(001)-oriented AuCuSn₂ surface (space group Pnnm), 8.7 Å thick film; GGA-PBE; calculated band gap Eg: 0.0 eV
(100)-oriented PdPb₂ surface (space group I4/mcm), 10.5 Å thick film; LDA; calculated band gap Eg: 0.0 eV; vs experiment: bulk PdPb2 (I4/mcm): band gap = 0 eV (a metal, no gap)
WMoSe₄ (space group C2/m), 2D slab, 1-layer slab; rev-vdW-DF2; calculated band gap Eg: 1.5 eV; vs experiment: Mo0.5W0.5Se2 (monolayer, P63/mmc): optical gap = 1.63 eV (monolayer, 12 K, photoluminescence)
Mg₃ZnO₄ (space group Pmmm); PBEsol+D3(BJ); calculated band gap Eg: 3.0 eV
GaAlO3 (space group R3c); HSE06@PBE; calculated band gap Eg: 5.3 eV; vs experiment: GaAlO3 (alloy, R-3c): band gap = 6.45 eV (film, XPS energy-loss onset)
clinopyroxene MgGeO3 (space group C2/c); LDA; calculated band gap Eg: 2.4 eV; vs experiment: MgGeO3 (Pbca): optical gap = 5.68 eV (polycrystal, 295 K, diffuse reflectance)
(112̄0)-oriented CoAgCu surface (space group P3m1), 5.3 Å thick film; r²SCAN (remark: not the ground state); calculated band gap Eg: 0.0 eV
BiSbTe₃ (space group R3m), 2D slab, 2 layers thick; r2SCAN+rVV10; calculated band gap Eg: 0.6 eV